DFT results

Ag2CuAuSb2 (space group P-4m2, #115) by HSE12 → D(E) averaged from about 0.4 eV below to about 0.4 eV above EF 0.233 states/eV per atom, maximum zone-centre vibrational frequency of the computational cell 153.9 cm-1
Hf6PtAl2 (space group P-62m), -3% biaxial strain in the (11-20) plane by r²SCAN+SOC → atomic volume 19 Å3/atom
Ag2InSnSb2 (space group R3m, #160), -2.25% [0001] uniaxial strain by DFT (r2SCAN) → D(E) averaged from about 0.2 eV below to about 0.2 eV above EF 0.352 states/eV per atom, E_strain 1.393 meV per atom, uniaxial stress (tension positive) -0.760 GPa
ScAlO3 (space group R3c) by hybrid DFT (HSE06) → effective mass of electrons 2.51 m_0
CsRbAuAs (space group Ama2, #40) by DFT (r2SCAN) (remark: doubtful) → effective mass of electrons 0.52 m_0
Zr2Au3 (space group P4/nmm) by hybrid DFT (HSE06) → D(E) averaged from about 0.2 eV below to about 0.2 eV above EF 0.312 states/eV per atom
SnGe (space group C2/m), at 8 GPa by DFT (r2SCAN) (remark: without LO-TO splitting) → highest optical phonon frequency at Γ 309 cm-1
weberite strontium pyroantimonate by DFT (r2SCAN) → εs 13
Sn2PtS3Se3 (space group Cm, #8), (001) biaxial strain, ε = -1% by rVV10 (remark: without LO-TO splitting) → highest optical phonon frequency at Γ 305 cm-1
AgCuTl2S4 (space group I-42m, #121) by DFT (r2SCAN) → formation energy per atom -0.3 eV per atom
RbCa2Cl5 (space group Immm, #71) by DFT (r2SCAN) → formation energy per atom -2.6 eV per atom
NbNiAl2 (space group Pmmn, #59) by DFT (r2SCAN) → computed electronic band gap 0.0 eV
tantalum(IV) oxide (TaO2) (space group P4_2/mnm, #136), at the lattice parameters of VO2 by hybrid DFT (HSE06) → computed electronic band gap 0.0 eV [measured: TaO2 (P42/mnm): band gap 0.3 eV (film, spectroscopic ellipsometry)]
InAlTe3 (space group Cc, #9) by DFT (PBEsol) → bulk modulus 23 GPa
PdNi2Ga (space group P4/mmm) by MACE-MPA-0 (machine-learned potential) → Voigt–Reuss–Hill shear modulus 70.04 GPa, Young's modulus E in the Hill approximation 183.9 GPa, elastic stiffness coefficient c11 215.9 GPa, elastic stiffness coefficient c12 144.8 GPa, elastic stiffness coefficient c13 129.3 GPa, elastic stiffness coefficient c33 233.7 GPa
Te2Se (space group P6_3mc, #186), at p = 3 GPa by CHGNet 0.3.0+D3(BJ) (machine-learned potential) → atomic volume 26 Å3/atom
ordered In0.75Ga0.25P (space group P-4m2, #115) by DFT-LDA → formation energy per atom -0.3 eV per atom
Pb3MgSnTe5 (space group R3m, #160) by DFT (PBEsol) → formation energy per atom -0.4 eV per atom
HfTi4S10 (space group C2/m), -1.6% biaxial strain in the (001) plane by r²SCAN+rVV10 → wavenumber of the lowest-lying optical phonon at the Brillouin zone centre (negative if imaginary) -76.02 cm-1
ZnTi (space group P4/nmm, #129) by DFT (r2SCAN) → mass per unit volume 6.103 g/cm3, average nearest-neighbour interatomic distance 2.696 angstrom, lattice parameter a 2.866 angstrom, lattice parameter c 7.505 angstrom, average nearest-neighbor distance at the 12-coordinate Zn site 2.752 angstrom
Cd2Pb3S2Te3 (space group R3m), on the lattice of Cd2Hg3S2Te3 by DFT (r2SCAN) (remark: without LO-TO splitting) → highest optical phonon frequency at Γ 267 cm-1
Ba2Cu (space group P-3m1, #164) by hybrid DFT (HSE06) (remark: without LO-TO splitting) → highest optical phonon frequency at Γ 104 cm-1
Hf3TiCN3 (space group Pmm2) by DFT (r2SCAN) → computed electronic band gap 0.0 eV
Ti3NbRu4 (space group Pmmm, #47) by DFT (PBEsol) → formation energy per atom -0.6 eV per atom
Cs2Ga2BrCl5 (space group P1, #1), (001) biaxial strain, ε = +2% by HSE12s → computed minimum vertical band gap 4.845 eV
Al7P2As3Sb2 (space group R3m, #160) by DFT (PBEsol) → elastic stiffness coefficient c13 36.67 GPa, elastic stiffness coefficient c33 136.0 GPa, elastic stiffness coefficient c44 31.98 GPa, Hill-averaged Poisson ratio 0.271, empirically predicted hardness HV 5.582 GPa, isotropic aggregate VP 5.734 km s⁻¹
Li2ClBr (space group P-4m2), at 1 GPa by BLYP+D3 → atomic volume 21 Å3/atom
CaMo2O4 (space group I4_1/amd, #141), +2.4% [100] uniaxial strain by hybrid DFT (HSE06) → magnetic moment per atom 0.0 μB per atom
Ba9Te2Se (space group C2/m) by PET-OMAD-S (machine-learned potential) → bulk modulus 12 GPa
LaPt4Zn2 (space group I4/mmm, #139) by r²SCAN+rVV10 → atomic volume 17 Å3/atom
famatinite Cu3SbS4 (space group I-42m, #121), uniaxial strain ∥ [100]: +2%, transverse dimensions constant by mBEEF → D(E) averaged from about 0.2 eV below to about 0.2 eV above EF 0.181 states/eV per atom
YInOSe2 (space group P4/nmm) by DFT (r2SCAN) (remark: without LO-TO splitting) → highest optical phonon frequency at Γ 490 cm-1